Simulation summary

crystal	symmetry	case	observed	theory	atomic volume [Å^3/atom]
ordered GaP0.25As0.5Sb0.25	Amm2	-	-	vdW-DF2	27.3
ordered Sn0.25Ge0.25Si0.5O2	Cmm2	ε_biax = -1.6% in the (100) plane	-	rigid-ion Morse (force field)	9.3
moschelite (HgI)	-	external pressure of 2 GPa	HgI (I4/mmm) at ambient pressure: volume = 34.92 Å³/atom (150 K, diffraction)	SevenNet-0+D3(BJ) (machine-learned potential)	31.9
ordered In0.25Al0.75N	P3m1	external pressure of 15 GPa	-	PET-OMat-S (machine-learned potential)	11.0
LaMg3	Fm-3m	-	volume = 26.29 Å³/atom (diffraction)	PBE+D3	25.7
Co3Ag	I4/mmm	spin-unpolarized	-	PBE	12.1
Cs6CoZnCl10	I-42m	-	-	PBEsol	33.1
ordered Sn0.5Ge0.5	R-3m	ε_biax = -1.5% in the (11-20) plane	-	PET-OMat-S (machine-learned potential)	29.8
Pt3PdGe4	Pm	under uniaxial strain of -1% in the [010] direction	-	PBE	16.8
MoWS4	P-6m2	-	-	LDA	17.0
In3GaN4	Amm2	at 6 GPa	-	PBE	14.4
hexagonal ZnTe	P6_3mc	-	volume = 27.59 Å³/atom (diffraction)	PBE	29.5
AgZn3	P-6m2	+2.4% biaxial strain in the (0001) plane	-	PBE+D4	15.5
tetragonal BiOI	P4/nmm	-	volume = 24.34 Å³/atom (295 K, diffraction)	PBE+D3(BJ)	24.4
Mg3CuO4	Pm-3m	-	-	LDA	9.0
ordered Ge0.25Si0.75	Imm2	ε_biax = +1.5% in the (010) plane	-	PBE	21.7
Co	Fd-3m	-	Co (Fm-3m): volume = 11.17 Å³/atom (diffraction)	PBE	11.5
WReO6	P4/mmm	-	-	PBE	13.9
MgSn3Cd2O6	P4mm	external pressure of 3 GPa	-	SevenNet-l3i5+D3(BJ) (machine-learned potential)	14.6
Ti3C2Ge	P6_3/mmc	ε_biax = -0.75% in the (0001) plane	-	PBEsol	11.9
ZrTaSi2	Pmmm	-	-	PET-OMAD-S (machine-learned potential)	16.4
ZrTi2NiSi4	Pm	-	-	PBE	15.0
rock-salt BaO	Fm-3m	external pressure of 2 GPa	-	revTPSS	21.2
Pb2TiSnO6	P4/mmm	-	-	r2SCAN	12.9
Sc2Al	P6_3/mmc	-	-	PBE	21.3
Zn5HgSTe5	Cm	-	-	PBE	29.3
LaScO3	P3m1	-	LaScO3 (Pnma): volume = 13.31 Å³/atom (diffraction)	PBE	14.2
zinc-blende GaN	F-43m	under uniaxial strain of +1.5% in the [001] direction	unstrained GaN (P63mc): volume = 11.52 Å³/atom (diffraction)	GFN1-xTB (tight binding)	13.0
ordered MgS0.5Se0.5	P-4m2	-	-	r²SCAN+D3(BJ)	24.0
CaPbHf2O6	Amm2	-	-	SevenNet-l3i5 (machine-learned potential)	13.9
ordered Ga0.4In0.6P0.6As0.4	Imm2	-	-	PBE	25.2
TiSiO4	Cmmm	+1% biaxial strain in the (001) plane	-	MACE-MPA-0+D3(BJ) (machine-learned potential)	9.2